Lattice constant a: calculated and measured

elpasolite Rb2NaTiF6: lab: 8.53 Å (cubic elpasolite) | calculated: r²SCAN 8.491 Å
SrPt5 (P6/mmm): lab: 5.397 Å (Cu5Ca type, X-ray diffraction); 5.39 Å (quoted from Pearson's handbooks) | calculated: r²SCAN 5.445 Å; GGA-PBE 5.48 Å; GGA-PBEsol 5.407 Å
Zn2InFeO5 (P63/mmc): lab: 3.309 Å ((1,2)-type) | calculated: PBE+U 3.365 Å
ThCu2P2 (P-3m1): lab: 4.028 Å (X-ray diffraction) | calculated: r²SCAN 4.009 Å; HSE 4.033 Å
double perovskite Cs2NaScBr6: lab: 11.07 Å (elpasolite (cubic K2NaAlF6 type), powder X-ray diffraction) | calculated: GGA-PBEsol 10.99 Å
Ce2Fe2O3S2 (I4/mmm): lab: 4.002 Å (powder X-ray diffraction); 4.012 Å (powder X-ray diffraction) | calculated: GGA-PBEsol 3.892 Å
cubic NiAs2: lab: 5.77 Å (diffraction); 5.763 Å (pyrite, 298 K) | calculated: GGA-PBE 5.796 Å; r²SCAN 5.748 Å; GGA-PBEsol 5.711 Å; LDA 5.663 Å
Th7Rh3 (P63mc): lab: 10.031 Å (D102) | calculated: HSE 9.988 Å; LDA 9.807 Å; PBE0 9.979 Å; GGA-PBEsol 9.875 Å; SCAN 9.923 Å